Calculated properties

## ScZn2SbO6 (space group R3)
HSE12s results
average electron effective mass: 0.35 mₑ

## Be4Mg2SeTe5 (space group Cm), at 3 GPa
r2SCAN results
calculated smallest valence-to-conduction band gap at the same k-point: 2.503 eV

## NiAs-type TiTe (space group P63/mmc), at 4.5 GPa
PET-OMAD-S (machine-learned potential) results
volume: 19.6 Å3/atom
expt.: TiTe (P63/mmc) at ambient pressure: volume 20.34 Å³/atom (diffraction)

## Ba2MnSeO6 (space group No. 123)
PBEsol results
remark: not the ground state
volume: 12.5 Å3/atom